{"formula": "Ba5Nb2O9", "sg": "P63/mmc", "xc": "r2SCAN", "shear modulus [GPa]": 36, "Young's modulus [GPa]": 92}
{"formula": "Ti7N6", "sg": "R-3", "case": "spin-orbit: if heavy", "xc": "r2SCAN with the coupling to phonons", "Sommerfeld coefficient γ in r2SCAN, with any correction for spin-orbit coupling [mJ/(mol K²)]": 14.62}
{"formula": "Mg4HgZn3Te8", "sg": "P-4", "xc": "r2SCAN+rVV10", "net moment [μB per atom]": 0.00}
{"formula": "Y11Fe12C18", "sg": "I-43m", "xc": "r2SCAN", "remark": "the magnetic order is undecided", "net moment [μB per atom]": 0.02}
{"formula": "As2Te2Se", "sg": "P21", "case": "temperature: 600, bands: hse06, carriers: electrons, doping: 19", "xc": "phonons at Γ and the response to a field (r2SCAN+rVV10)", "static permittivity, as AMSET was given it": 16.7, "polar phonon's effective energy [meV]": 12}
{"formula": "BaMgSn2Te2O12", "sg": "P312", "xc": "r2SCAN", "net moment [μB per atom]": 0.00}
{"formula": "CaPbZr2O6", "sg": "Pmc21", "case": "temperature: 300", "xc": "r2SCAN", "lattice thermal conductivity along c at 300 K by the Boltzmann equation in r2SCAN [W/(m K)]": 1.52}
{"formula": "Cu3Au3Ta2Te8", "sg": "R3m", "case": "temperature: 600, bands: hse06, carriers: holes, doping: 19", "xc": "AMSET without the carriers' screening of phonons (r2SCAN's bands fitted to HSE06's, with spin-orbit coupling)", "Seebeck coefficient with 10¹⁹ holes per cm³ at 600 K by AMSET [μV/K]": 374, "peak power factor with holes at 600 K by AMSET [μW/(cm K²)]": 29.6, "peak power factor with holes at 600 K by AMSET along the best axis [μW/(cm K²)]": 30.9, "ratio of the best axis's peak power factor with holes at 600 K by AMSET to the worst axis's at that doping": 1.1, "peak figure of merit with holes at 600 K for an assumed lattice": 1.09}
{"formula": "GeSbTe3 (0001) surface", "sg": "R-3", "xc": "r2SCAN+rVV10", "ionization potential [eV]": 4.93}
{"formula": "Ta2CN", "sg": "P63/mmc", "case": "spin-orbit: if heavy", "xc": "Ziman's formula (on r2SCAN's electron-phonon coupling, with PBEsol's spin-orbit correction)", "rise of the phonon-limited resistivity with temperature at 300 K in r2SCAN, with any correction for spin-orbit coupling [% per K]": 0.416}
{"formula": "Tl3InTe4", "sg": "I-42m", "case": "temperature: 600, bands: hse06, doping: 20", "xc": "Boltzmann transport with scattering in proportion to the density of states (r2SCAN's bands fitted to HSE06's, with spin-orbit coupling)", "Seebeck coefficient with 10²⁰ electrons per cm³ at 600 K, with scattering in proportion to the density of states [μV/K]": -59, "Seebeck coefficient with 10²⁰ holes per cm³ at 600 K, with scattering in proportion to the density of states [μV/K]": 63}
{"formula": "Sc3InO2", "sg": "Pmmn", "xc": "r2SCAN", "width of the hyperbolic range of photon energy [eV]": 0.00, "chroma C*": 3, "lightness L*": 76, "redness a*": -3, "yellowness b*": -1, "least plasma energy over polarisations [eV]": 1.05}
{"formula": "ZrW2O8", "sg": "C2/m", "xc": "r2SCAN", "density [g/cm³]": 5.61, "energy above competing phases [meV/atom]": 42, "cohesive energy [eV/atom]": 6.69, "observed": "ZrW2O8 (cubic, P213): density 5210 kg/m³"}
{"formula": "Ag2PtRh6Ir3Sb9Te15", "sg": "P3", "xc": "r2SCAN+rVV10", "density [g/cm³]": 9.22, "cohesive energy [eV/atom]": 4.12, "states at Fermi level [per eV per atom]": 0.158}
{"formula": "Pt5Te6 (0001) surface", "sg": "P-31c", "xc": "r2SCAN+D4", "surface energy [J/m²]": 0.51}
{"formula": "In4GaP5", "sg": "I-4m2", "xc": "HSE06", "calculated band gap [eV]": 1.48, "observed": "Ga0.2In0.8P (alloy, F-43m): band gap 1.54 eV (single crystal, 300 K, direct, absorption)"}
{"formula": "Mg10N", "sg": "P-3m1", "xc": "r2SCAN", "bulk modulus [GPa]": 46}
{"formula": "PbBiCuTe3", "sg": "Pnma", "xc": "HSE06", "calculated least direct gap [eV]": 0.90, "calculated band gap with spin-orbit coupling [eV]": 0.31, "density [g/cm³]": 7.76, "energy above competing phases [meV/atom]": 47}
{"formula": "PaU3MoRe", "sg": "P3m1", "case": "(01-12) surface", "xc": "r2SCAN+rVV10", "surface energy [J/m²]": 2.55}
{"formula": "HgAs2", "sg": "P41212", "case": "temperature: 600, bands: hse06, carriers: electrons, doping: 19", "xc": "AMSET without the carriers' screening of phonons (r2SCAN's bands fitted to HSE06's, with spin-orbit coupling)", "Seebeck coefficient with 10¹⁹ electrons per cm³ at 600 K by AMSET [μV/K]": -177}
{"formula": "HgTi3O7", "sg": "Cc", "xc": "HSE06, of the electrons alone, at long wavelengths", "refractive index": 2.356, "birefringence": 0.121}
{"formula": "SrHfV2WO11", "sg": "Cc", "xc": "r2SCAN", "density [g/cm³]": 5.07, "energy above competing phases [meV/atom]": 18, "cohesive energy [eV/atom]": 6.43}
{"formula": "AlO(OH)", "sg": "Cmc21", "xc": "r2SCAN", "bulk modulus [GPa]": 111, "observed": "AlO(OH) (Pmn21): bulk modulus 152 GPa (powder, static compression)"}
{"formula": "Na7ScSe2", "sg": "R-3m", "case": "spin-orbit: if heavy", "xc": "r2SCAN", "resistivity at 300 K of a square wire 8 nm wide in r2SCAN, with any correction for spin-orbit coupling [μΩ cm]": 19.3}
{"formula": "KTaSb2O6", "sg": "Pa-3", "xc": "r2SCAN with the gap of HSE06, with independent particles", "film's extinction coefficient k at 193 nm": 1.19, "film's refractive index n at 193 nm": 2.09}
{"formula": "Rh3IrW2O12", "sg": "Cmm2", "xc": "r2SCAN+U", "bulk modulus [GPa]": 262}
{"formula": "BaGe2As2", "sg": "P42mc", "case": "temperature: 300", "xc": "derived from AMSET without the carriers' screening of phonons (r2SCAN's bands fitted to HSE06's, with spin-orbit coupling), and from the phonons' Boltzmann equation (r2SCAN)", "peak figure of merit with holes at 300 K for the calculated lattice": 0.07}
{"formula": "Mg4HgS5", "sg": "R3m", "xc": "r2SCAN", "electronic permittivity by r2SCAN": 4.47}
{"formula": "Bi2HfO4F2", "sg": "I4/mmm", "xc": "HSE06", "energy of formation [eV per atom]": -2.35}
{"formula": "Nb3Be2Si2", "sg": "Immm", "case": "spin-orbit: if heavy", "xc": "r2SCAN", "resistivity at 300 K of a square wire 8 nm wide in r2SCAN, with any correction for spin-orbit coupling [μΩ cm]": 33.8}
{"formula": "ZnBe4Te5", "sg": "R3m", "case": "temperature: 300", "xc": "PBEsol", "lattice thermal conductivity in its best direction at 300 K by the Boltzmann equation in PBEsol [W/(m K)]": 28.36, "mean lattice thermal conductivity with one isotope of each element at 300 K by the Boltzmann equation in PBEsol [W/(m K)]": 29.57, "share of the heat-carrying phonons' scattering that is by four-phonon collisions at 300 K by the Boltzmann equation in PBEsol [%]": 14.0, "free path beyond which half of the heat is carried at 300 K by the Boltzmann equation in PBEsol [nm]": 95.7, "lattice thermal conductivity along a at 300 K by the Boltzmann equation in PBEsol [W/(m K)]": 28.36, "lattice thermal conductivity along b at 300 K by the Boltzmann equation in PBEsol [W/(m K)]": 28.36}
{"formula": "CaTi2O5", "sg": "Cmcm", "xc": "G0W0 with the Bethe-Salpeter equation (from r2SCAN)", "energy of the lowest direct exciton by G0W0 and the Bethe-Salpeter equation [eV]": 3.88, "calculated binding energy of the exciton that the optical gap counts [eV]": 0.55}